DFT results

Calculations on CdHgSSe (P3m1, #156) with MACE-MPA-0 (machine-learned potential) yield a Voigt–Reuss–Hill shear modulus of 13.75 GPa, a VRH Young's modulus of 37.30 GPa, a stiffness matrix element C11 of 60.85 GPa, a stiffness matrix element C12 of 35.40 GPa, a stiffness matrix element C13 of 29.96 GPa and a stiffness matrix element C33 of 79.28 GPa.
With DFT (PBEsol), we obtain for PtNiSi4 (R-3m, #166) an atomic volume of 15 Å³ per atom.
With LAK, we obtain for Pd3Ni4Ge4Si (I4mm, #107) ((001)-plane biaxial strain: +2%) a N(E) within ~0.4 eV of E_F of 0.396 states/eV per atom.
With DFT (PBE), we obtain for ScPb2TaO6 (C2/m, #12) an average electron effective mass of 0.30 m₀.
With DFT (PBEsol), we obtain for ZrZnSi (P-62m, #189) a formation enthalpy of -0.6 eV atom⁻¹.
Calculations on 4H-SiC (P6_3mc, #186) ((11-20)-plane biaxial strain: -1.6%) with PET-OMAD-S (machine-learned potential) yield an E_strained − E_unstrained of 8.945 meV per atom and a mean in-plane normal stress in the tension-positive convention of -8.788 GPa.
Calculations on wurtzite ZnO (P63mc) (+4.5% shear strain between [11-20] and [0001]) with GW (G0W0@PBE) yield a calculated bandgap of 2.1 eV. In the lab, unstrained ZnO (P63mc) shows a band gap of 3.2 eV (bulk).
With DFT (PBEsol), we obtain for ZrMoCSi (R3m, #160) a N(E) within ~0.2 eV of E_F of 0.435 states/eV per atom and an average Fermi velocity of 3.257 10⁵ m/s.
Calculations on ScInN2 (P3m1) with HSEsol yield a calculated lowest direct bandgap of 2.446 eV.
Calculations on K3VF8 (Cmcm, #63) with PBE+U yield a formation enthalpy of -2.9 eV atom⁻¹.
With non-SCC DFTB (tight binding), we obtain for SiO2 (P6_322, #182) (at 2 GPa) (remark: without LO-TO splitting) a highest-frequency Γ mode without LO–TO splitting of 1262 1/cm. When SiO2 (rutile (stishovite), P42/mnm) at ambient pressure is measured, the highest zone-centre phonon is 967 cm⁻¹ (Raman scattering).
With PET-OMat-S (machine-learned potential), we obtain for Pb2TeS (R-3m, #166) ((0001)-plane biaxial strain: -1.5%) an E_strained − E_unstrained of 2.333 meV per atom and a mean in-plane normal stress in the tension-positive convention of -0.821 GPa.
With DFT (PBE), we obtain for ScGaAl2N4 (Cm, #8) ((010)-plane biaxial strain: +2.4%) (remark: without LO-TO splitting) a highest-frequency Γ mode without LO–TO splitting of 672 1/cm.
With GFN1-xTB (tight binding), we obtain for W4Se7Te (P3m1) (+1% biaxial strain in the (0001) plane) a calculated lowest direct bandgap of 1.687 eV.
With DFT (PBEsol), we obtain for Zr6NiTe2 (P-62m, #189) ((0001)-plane biaxial strain: +3.6%) an a-axis lattice constant of 7.920 angstrom, a lattice parameter c of 3.546 angstrom, a ρ_calc of 7.423 g cm⁻³, a mean NN distance of 2.817 angstrom, a smallest first-neighbour distance of zirconium of 2.601 angstrom and a maximum first-shell bond length around zirconium of 3.322 angstrom.
Calculations on a sheet of ZrSnS4 (+0.8% uniaxial strain in its plane, at right angles to a shortest lattice vector) with HSE06@PBE yield a calculated bandgap of 1.2 eV.
With GFN1-xTB (tight binding), we obtain for SnSi6Ge7 (R3m, #160) (+1% uniaxial strain parallel to [0001]) an E_strained − E_unstrained of 0.842 meV per atom and a stress along the uniaxial loading direction (positive for tension) of 1.117 GPa.
With DFT-LDA, we obtain for TiAs (P6_3/mmc, #194) a N(E) within ~0.2 eV of E_F of 0.409 states/eV per atom.
Calculations on WTiO4 (Pmn21) (at 4 GPa) with r2SCAN meta-GGA yield a maximum first-shell bond length around oxygen of 2.066 angstrom and a volumetric strain of -1.530 %.
Calculations on La3Tl (Pm-3m, #221) with PET-MAD-S 1.6 (machine-learned potential) yield an atomic volume of 33 Å³ per atom. Experiment gives it a volume of 33.75 Å³/atom (diffraction).
Calculations on SnMoS4 (Imma, #74) with r2SCAN+rVV10 (remark: doubtful: it includes the strain energy of another functional's geometry) yield a formation enthalpy of -0.6 eV atom⁻¹.
Calculations on Tl2Ga2SbBi3 (Pm, #6) (-3.6% equibiaxial strain in (001), other strain components zero) with DFT (PBEsol) yield a calculated bandgap of 0.0 eV.
With PET-MAD-S 1.6 (machine-learned potential), we obtain for Au2Zn (Fd-3m, #227) a lowest zone-centre optic mode frequency (negative when imaginary) of -61.55 1/cm.
Calculations on ZrS3 (P2_1/m, #11) ((001)-plane biaxial strain: -2%) with rVV10 yield a lowest zone-centre optic mode frequency (negative when imaginary) of 74.76 1/cm.
Calculations on Nb4CN2 (I4/mmm, #139) ((001)-plane biaxial strain: +0.75%) with PET-OMAD-S (machine-learned potential) yield an E_strained − E_unstrained of 2.281 meV per atom and a mean in-plane normal stress in the tension-positive convention of 4.028 GPa.
Calculations on RbH8AlN4 (P4/n) with DFT (PBEsol) yield an average electron effective mass of 0.41 m₀.
Calculations on Pb2SnHfO6 (P4/mmm, #123) with PBE0@PBE yield a calculated bandgap of 4.3 eV.
With PET-OMAD-S (machine-learned potential), we obtain for Ba2BiTaO6 (C2/m) (-1.5% biaxial strain in the (100) plane, other dimensions held) an E_strained − E_unstrained of 7.521 meV per atom and a mean in-plane normal stress in the tension-positive convention of -5.346 GPa.
Calculations on Ti3W3Zn4 (Amm2, #38) with PET-OMAD-S (machine-learned potential) yield an atomic volume of 15 Å³ per atom.
Calculations on Ru2PS2Br (P2_1, #4) with DFT-LDA yield a lowest zone-centre optic mode frequency (negative when imaginary) of 148.9 1/cm.
Calculations on Al3P2Sb (P3m1, #156) with DFT (PBE) yield a compression modulus of 67 GPa.
With DFT (PBE), we obtain for ScAl2InO6 (R3, #146) (remark: doubtful) a directionally averaged hole effective mass (harmonic mean) of 4.376 m₀.